1:1:1 H/I/SH-terminated Si(111) surface (ε = −2.5%) by GGA-PBEsol (remark: counted from the hydrogen-terminated face) => change in surface stress (Δf) -0.154 N/m
As2TeSe2 [P21/c, no. 14] by r²SCAN+rVV10 => formation energy from the elements -0.10 eV atom⁻¹
SrCdSnS4 [I-4] by r²SCAN => formation energy from the elements -1.12 eV atom⁻¹
Hf2N2Po [Immm, no. 71] by r²SCAN+rVV10 => magnetic moment 0.00 μB/atom
Br|Ge3|CN at −1.1% strain with 19×10¹² electrons per cm² by Quantum ESPRESSO (PBE, charged gate) => Stark-effect gap shift ΔEg 2 meV, capacitance equivalent thickness 1.37 nm
Cs2LiScCl6 [R-3m] by r²SCAN+rVV10 => formation energy from the elements -2.47 eV atom⁻¹
NaBaLaCl6 [P3, no. 143] by r²SCAN => crystallographic density Dx 3.61 g/cm^3, signed distance to the hull of all other phases (positive above) 2 meV per atom, cohesive energy of the solid 4.32 eV atom⁻¹
ZnSO4 [Cmcm] by DD-r²SCANH with spin-orbit coupling => difference between the lowest direct and fundamental band gaps (E_dir − Eg) in DD-r2SCANH 0.47 eV
BiTeCl [P63mc, no. 186] by HSE => computed smallest direct gap 1.84 eV; vs experiment: band gap = 0.7 eV (polar hexagonal layered, optical spectroscopy)
Ga in Si(001) under −1.5% strain exposed to Br at Δμ_Br = −0.55 eV by r²SCAN => specific surface energy 0.915 J/m², chemical potential at which the surface clears -1.05 eV, average surface stress 0.0148 N/m, distance to the nearest phase boundary 0.48 eV
CaCuAs [P63/mmc, no. 194], (10-11) surface plane by r²SCAN (remark: may be polar) => E_surf 1.18 J/m²
ordered RbBa0.5Ca0.5F3 [P21, no. 4] by r²SCAN => formation energy from the elements -3.64 eV atom⁻¹